Simulation summary

When trigonal PbNi2I3Cl3 (P3, no. 143) is calculated with hybrid DFT (HSE06), the computed smallest valence-to-conduction band separation at the same k-point is 2.76 eV.

We ran hybrid DFT (HSE06) on cubic TlSbO3 (Fd-3m, no. 227) and found that its computed smallest valence-to-conduction band separation at the same k-point is 1.30 eV.

When rhombohedral LaInS2 (R-3m, no. 166) is calculated with hybrid DFT (HSE06), the computed smallest valence-to-conduction band separation at the same k-point is 2.56 eV.

When triclinic Rb2GaCrI6 (P-1, no. 2) is calculated with hybrid DFT (HSE06), the computed smallest valence-to-conduction band separation at the same k-point is 1.33 eV.

In the lab, RbCaF3 (Pm-3m) shows a band gap of 10.9 eV. When tetragonal rubidium calcium fluoride (I4/mcm, no. 140) is calculated with hybrid DFT (HSE06), the computed smallest valence-to-conduction band separation at the same k-point is 8.79 eV.

When tetragonal bismuth oxyselenide (I4/mmm, no. 139) is calculated with hybrid DFT (HSE06), the computed smallest valence-to-conduction band separation at the same k-point is 2.13 eV.

We ran DFT (r2SCAN) on monoclinic Li3PH(BH4) (Cm, no. 8) and found that its computed smallest valence-to-conduction band separation at the same k-point is 3.17 eV.

When orthorhombic K2LiInAs2 (Cmce, no. 64) is calculated with hybrid DFT (HSE06), the computed smallest valence-to-conduction band separation at the same k-point is 1.37 eV.

When cubic Ra2TiSnO6 (Fm-3m, no. 225) is calculated with hybrid DFT (HSE06), the computed smallest valence-to-conduction band separation at the same k-point is 4.18 eV.

When rhombohedral AgBiHgBr6 (R3, no. 146) is calculated with hybrid DFT (HSE06), the computed smallest valence-to-conduction band separation at the same k-point is 3.21 eV.

In the lab, UO3 (P21) shows a band gap of 2.17 eV (experimental value quoted from Idriss). We ran hybrid DFT (HSE06) on delta-uranium trioxide and found that its computed smallest valence-to-conduction band separation at the same k-point is 3.63 eV.

In experiments on LaCuOSe (P4/nmm), the band gap is 2.8 eV (direct). When tetragonal lanthanum copper oxyselenide (P4/nmm, no. 129) is calculated with hybrid DFT (HSE06), the computed smallest valence-to-conduction band separation at the same k-point is 2.72 eV.

We ran hybrid DFT (HSE06) on S3O8 (Cm) and found that its computed smallest valence-to-conduction band separation at the same k-point is 6.61 eV.

We ran hybrid DFT (HSE06) on orthorhombic K2Pb2Nb4O13 (Amm2, no. 38) and found that its computed smallest valence-to-conduction band separation at the same k-point is 3.89 eV and its bandgap calculated with spin–orbit coupling (SOC) is 3.18 eV.

When tetragonal RaCaPb2F8 (P4/mmm, no. 123) is calculated with hybrid DFT (HSE06), the computed smallest valence-to-conduction band separation at the same k-point is 5.45 eV.

When cubic Sr2YSbO6 (Fm-3m, no. 225) is calculated with hybrid DFT (HSE06), the computed smallest valence-to-conduction band separation at the same k-point is 5.50 eV.

We ran hybrid DFT (HSE06) on Li2GeS3 (C2/m) and found that its computed smallest valence-to-conduction band separation at the same k-point is 2.05 eV.

When (H3O)PbI3 (Ama2) is calculated with DFT (r2SCAN), the computed smallest valence-to-conduction band separation at the same k-point is 2.78 eV.

When orthorhombic palladium(II) chloride (Pnnm, no. 58) is calculated with hybrid DFT (HSE06), the computed smallest valence-to-conduction band separation at the same k-point is 2.71 eV.

We ran hybrid DFT (HSE06) on tetragonal Zn4TeS3 (I-42m, no. 121) and found that its computed smallest valence-to-conduction band separation at the same k-point is 2.70 eV.

When Si3N4 (Fd-3m) is measured, the band gap is 5.05 eV (γ, spinel, direct) and the density is 4.012 g/cm³ (γ (cubic spinel), polycrystal). We ran hybrid DFT (HSE06) on γ-silicon nitride and found that its computed smallest valence-to-conduction band separation at the same k-point is 4.82 eV, its ρ_calc is 4.06 g/cm³ and its energy above the lowest-energy combination of other phases is 138 meV/atom.

We ran DFT (r2SCAN) on CuTaN2 (P21/m) and found that its computed smallest valence-to-conduction band separation at the same k-point is 1.34 eV.

We ran hybrid DFT (HSE06) on orthorhombic CaZn2O3 (Pmn2_1, no. 31) and found that its computed smallest valence-to-conduction band separation at the same k-point is 3.41 eV, its ρ_calc is 4.71 g/cm³ and its energy above the lowest-energy combination of other phases is 50 meV/atom.

When orthorhombic KP2N3F2 (Pmn2_1, no. 31) is calculated with hybrid DFT (HSE06), the computed smallest valence-to-conduction band separation at the same k-point is 6.58 eV.